Computed values

1. Ag2AlGaS4 in I-42m, No. 121: WC calculated smallest valence-to-conduction band gap at the same k-point 0.967 eV
2. Be4CdS3Te2 in Imm2, No. 44, +3.38% shear deformation between [001] and [100]: HSE06 calculated smallest valence-to-conduction band gap at the same k-point 2.100 eV, strain energy 3.431 meV atom⁻¹, shear stress 1.681 GPa
3. MgNa2S4Sn in I-4, No. 82, same cell size and shape as MgNa2SnSe4: r²SCAN calculated smallest valence-to-conduction band gap at the same k-point 2.678 eV
4. C16H6Cl2N4 in P21/c, No. 14, P = 1 GPa: mBEEF (remark: doubtful: the cell may not be fully relaxed) calculated smallest valence-to-conduction band gap at the same k-point 1.764 eV
5. GeS in Imma, No. 74: HSE06+D3(BJ) calculated smallest valence-to-conduction band gap at the same k-point 1.025 eV; vs measured: GeS (Pnma): smallest direct gap = 1.6 eV (single crystal, room-temperature absorption)
6. Cs2La2TeSe3 in P3m1, +2% biaxial strain in the (11-20) plane: HSE06 calculated smallest valence-to-conduction band gap at the same k-point 2.739 eV, harmonic average of the effective mass of holes over crystal directions 0.671 mₑ, strain energy 5.400 meV atom⁻¹, mean in-plane stress σ∥ (positive = tensile) 1.136 GPa
7. P14SnZn in Pnma, No. 62, uniaxially strained by +3% along [010], zero transverse strain: r²SCAN0 calculated smallest valence-to-conduction band gap at the same k-point 2.788 eV; vs measured: unstrained P14SnZn (Pnma): band gap = 1.6 eV
8. Al4GaN8Sc3 in Cm, No. 8, biaxial ε∥ = -2%, (010) plane: GW (G₀W₀@r²SCAN) calculated smallest valence-to-conduction band gap at the same k-point 4.491 eV
9. LaO6PtSb in P312, No. 149: HSE06 calculated smallest valence-to-conduction band gap at the same k-point 4.324 eV
10. SbSc3Se6 in P21/m, No. 11: GW (G₀W₀@HSE06) calculated smallest valence-to-conduction band gap at the same k-point 1.929 eV
11. Pb4Sn3Se2Te5 in R3m, -2.25% biaxial strain in the (0001) plane, other dimensions held: r²SCAN calculated smallest valence-to-conduction band gap at the same k-point 0.368 eV
12. Be4Zn2Se5Te in P3m1, +1% biaxial strain in the (0001) plane, other dimensions held: PBEsol calculated smallest valence-to-conduction band gap at the same k-point 1.850 eV